Calculated properties

NaVO3 (Pnma)
functional: PBE
net magnetization: 0.00 μB/atom

Ba2MgF6 (I4/mmm)
functional: HSE06
formation energy per atom: -3.90 eV/atom

HgW2Se4 (P-3m1)
functional: r2SCAN+rVV10
volume: 21.8 Å³/atom

AgCuF5 (P-1)
functional: r2SCAN
net magnetization: 0.00 μB/atom

Ra2SrMoO6 (Fm-3m)
functional: r2SCAN
formation energy per atom: -2.81 eV/atom

Rb2Mn3Se4 (Ibam)
functional: r2SCAN
current spin polarization along the optimal direction: 0.0 %
maximal altermagnetic spin-splitting energy: 0.00 eV
average AM spin splitting: 0.000 eV
energy by which the lowest altermagnetic ordering is favored over its best non-AM competitor: -123.2 meV per magnetic atom

BaSbO3 (Fm-3m)
functional: DD-r2SCANH with spin-orbit coupling
calculated bandgap energy: 1.82 eV
experiment: smallest direct gap = 2.54 eV (breathing-distorted cubic perovskite, powder, 300 K, diffuse reflectance spectroscopy)

Tl2LaBr5 (Pnma)
functional: r2SCAN+rVV10
ρ: 6.14 g cm⁻³
ΔE vs. competing phases: -28 meV atom⁻¹
cohesive energy of the solid: 3.70 eV/atom
experiment: Tl2LaBr5 (Pnma): density = 5.98 g/cm³ (single crystal, Ce-doped)